Calculated properties

HSE06 gives holmium orthoferrite (Pnma, orthorhombic) (r2SCAN+rVV10 optimized structure) (remark: on the structure from r²SCAN+rVV10) an electronic part of the relative permittivity (ε_el) of 4.97. r2SCAN+rVV10 gives NaClO3 (P213) an incompressibility of 35 GPa. In the lab, it shows a bulk modulus of 25.89 GPa (cubic, 298 K, adiabatic, from single-crystal constants, resonance). RPA predicts that Zr2Ag (I4/mmm) (on the r2SCAN structure) (remark: from hcp Zr) has a formation energy per atom of -0.10 eV atom⁻¹. r2SCAN+D3 predicts that rhombohedral potassium iodate has an ε(0) of 9.3. In experiments on KIO3 (P1), the static permittivity is 16.85 (298 K, at 2 MHz). HISS predicts that rubidium hexaiodotellurate (Fm-3m, cubic) (r2SCAN+rVV10 optimized structure) has a calculated band gap of 1.81 eV. When Rb2TeI6 (P4/mnc) is measured, the optical gap is 1.46 eV (300 K, diffuse reflectance). r2SCAN gives europium diselenide (I4/mcm, tetragonal) a μ_spin(Eu) of 6.74 Bohr magnetons. vdW-DF2 predicts that SmBiW2O9 (Pnma) has a lattice parameter along the a axis of 33.281 angstrom, a unit-cell parameter b of 5.827 angstrom and a c lattice constant of 4.090 angstrom. Measurements on SmBiW2O9 (Pnma) find a = 32.38, b = 5.664, c = 3.996 Å (293 K, diffraction, on the paper's own axes). MS2 predicts that AuCu3-type YPd3 has a volume per atom of 16.9 A^3/atom. In experiments on it, the volume is 16.74 Å³/atom (diffraction). revPBE gives CeCo3B2 (P6/mmm, hexagonal) a μ_spin(Ce) of 0.00 Bohr magnetons and a μ_spin(Co) of 0.00 Bohr magnetons. r2SCAN+D4 predicts that gallium tribromide (P2_1/c, monoclinic) has a formation energy per atom of -0.92 eV atom⁻¹. When GaBr3 (phase not stated) is measured, the formation enthalpy is -92.4 kcal/mol (298 K). RPA predicts that β-LiAl (Fd-3m) (on the r2SCAN structure) has a crystal cohesive energy of 2.55 eV atom⁻¹. r2SCAN, at 300 K with vibrations gives diamond-cubic germanium a volume per atom of 23.0 A^3/atom. When Ge (Fd-3m) is measured, the volume is 22.64 Å³/atom (298 K, diffraction). optB86b-vdW gives tolbachite (CuCl2) (C2/m) a calculated band gap of 0.40 eV. r2SCANh predicts that inverse spinel iron(II,III) oxide has a calculated band gap of 0.13 eV. optB86b-vdW gives tetragonal thallium indium diselenide an incompressibility of 30 GPa. PBE+U predicts that jacobsite (manganese ferrite) has an ε(0) of 20.0. Experimentally, it has a static permittivity of 9.3 (polycrystal, 298 K). B3LYP gives ZrPt (Cmcm, orthorhombic) a lattice parameter along the a axis of 3.457 angstrom, a unit-cell parameter b of 10.531 angstrom and a c lattice constant of 4.331 angstrom. RPBE gives orthorhombic bismuth niobate an electronic part of the relative permittivity (ε_el) of 5.56. HSEsol gives CsSCN (Pnma) a C33 of 27.8 GPa, a C44 of 1.1 GPa and a C66 of 2.6 GPa. PBEsol gives D03 Fe3Ga (Fm-3m, cubic) a μ_spin(Fe) of 2.39 Bohr magnetons. In experiments on it, the ordered moment is 2.18 μB (for Fe, 298 K, site D). optB88-vdW predicts that delafossite LaCuO2 (R-3m, rhombohedral) has a formation energy per atom of -2.53 eV atom⁻¹. AM05 predicts that Ca4GdO(BO3)3 (Cm) has a μ_spin(Gd) of 6.77 Bohr magnetons. LAK gives A15 V3Sn (Pm-3n) a lattice parameter along the a axis of 5.115 angstrom. When it is measured, a = 4.96 Å (X-ray diffraction). rev-vdW-DF2 predicts that FeOCl (Pmmn) has an orientation-averaged shear modulus G of 24.2 GPa, a Young's modulus (isotropic average) of 60.3 GPa, a polycrystalline Poisson's ratio ν of 0.243, a C11 of 126 GPa, a C12 of 52.1 GPa and a C13 of 14.6 GPa. r2SCAN predicts that α-lithium iridate has a crystal cohesive energy of 4.67 eV atom⁻¹. vdW-DF3-opt2 gives gamma-Ag2WO4 (Fd-3m) a volume per atom of 14.6 A^3/atom. PBE+D3 gives rock-salt LaS (Fm-3m) a C33 of 217 GPa, a C44 of 21.6 GPa and a C66 of 21.6 GPa. PBE+D3 predicts that MgNb2O6 (Pbcn) has a volume per atom of 11.4 A^3/atom. In experiments on MgNb2O6 (Pbcn), the volume is 11.31 Å³/atom (diffraction). LDA predicts that Y2Mo4O15 (P2_1/c, monoclinic) has a formation energy per atom of -2.68 eV atom⁻¹. B3LYP gives B1 barium selenide a calculated min. direct gap of 3.61 eV. As measured, it has a smallest direct gap of 3.66 eV (NaCl type, single crystal, 2 K, direct gap at X point). r2SCAN gives silver niobate (Pbcm, orthorhombic) a formation energy per atom of -2.09 eV atom⁻¹. PBE gives orthorhombic silicon disulfide a lattice parameter along the a axis of 6.366 angstrom, a unit-cell parameter b of 11.144 angstrom and a c lattice constant of 5.592 angstrom. As measured, it has a = 5.564 Å (structure determination, on the paper's own axes).